compound	symmetry	system	theory	remark	result	expt.
Rb2O3(ClO4)	Pmn21	-	r²SCAN	-	density 2.68 g/cm³; energy above competing phases 50 meV/atom; cohesive energy 2.96 eV/atom	-
LaMgPd2	Fm-3m	-	GGA-PBE	-	density 7.25 g/cm³; energy above competing phases 100 meV/atom; cohesive energy 3.96 eV/atom; states at Fermi level 0.54 per eV per atom	-
perovskite CaCrO3	-	-	r2SCAN+U	-	density 4.44 g/cm³	-
Na4BCO3	P-31m	-	GGA-PBE	-	magnetic moment 0.00 μB/atom	-
Y2Mn2AsPO2	P4mm	-	r²SCAN	-	density 5.30 g/cm³; energy above competing phases -31 meV/atom; cohesive energy 5.51 eV/atom	-
rocksalt thallium bromide	-	-	r²SCAN	-	volume 37.3 Å³/atom	TlBr (Pm-3m): volume 31.52 Å³/atom (diffraction)
Zn4AlP	F-43m	-	DFT-LDA	-	formation energy 0.61 eV/atom	-
D03 Ni3Sn	-	-	r²SCAN	-	formation energy -0.08 eV/atom	Ni3Sn (P63/mmc): formation enthalpy -97.3 kJ/mol (298 K)
Li2ReO4	Cmce	-	r²SCAN	-	lead of parallel spins over the best other order -60 meV per magnetic atom	-
FeSi-type OsSi	P213	temperature: 300, doping: 20	a constant relaxation time in r2SCAN	-	Seebeck coefficient with 10²⁰ electrons per cm³ at 300 K from the bands alone -381 μV/K; Seebeck coefficient with 10²⁰ holes per cm³ at 300 K from the bands alone 264 μV/K	-
AgCuF5	C2/c	-	HSE	-	calculated band gap 2.09 eV	-
MoBe (010) surface	Cmcm	-	r²SCAN	-	surface energy 3.00 J/m2	-
Ba2LuF7	P-1	-	r²SCAN	-	formation energy -4.27 eV/atom	-
Mn3CrO4	P-42m	-	r2SCAN+U	-	formation energy -1.82 eV/atom	-
Mn2TaAs2F3	Cm	element: Mn	r2SCAN+U+V	-	mean U by linear response in r2SCAN 5.08 eV; mean V to the ligands by linear response in r2SCAN 0.32 eV	-
LiSmS2	P-3m1	-	vdW-DF-cx	-	formation energy -1.83 eV/atom	-
L12 Pt3Sn	-	-	the RPA on formation and cohesion (on PBEsol's orbitals)	from white Sn	formation energy by the RPA -0.45 eV per atom	formation enthalpy -200.8 kJ/mol (298 K, direct calorimetry)
corundum-type indium oxide	-	spin-restricted	r²SCAN	-	calculated least direct gap 1.84 eV	In2O3 (cubic, Ia-3): band gap 2.8 eV (direct)
Y3MgH4	P-43m	-	r²SCAN	-	formation energy -0.40 eV/atom	-
CaF2·5H2O	P1	-	r²SCAN	-	density 1.72 g/cm³; energy above competing phases 40 meV/atom; cohesive energy 3.84 eV/atom	-
Na5FeS4	P21/m	-	r2SCAN+rVV10	-	volume 21.7 Å³/atom	-
alpha-P3N5	C2/c	-	GGA-PBE	-	magnetic moment 0.00 μB/atom	-
RhPt4Ga3	Pbam	-	GGA-PBE	-	magnetic moment 0.00 μB/atom	-
Zr2CuZn3	P6/mmm	-	GGA-PBE	-	calculated band gap 0.00 eV	-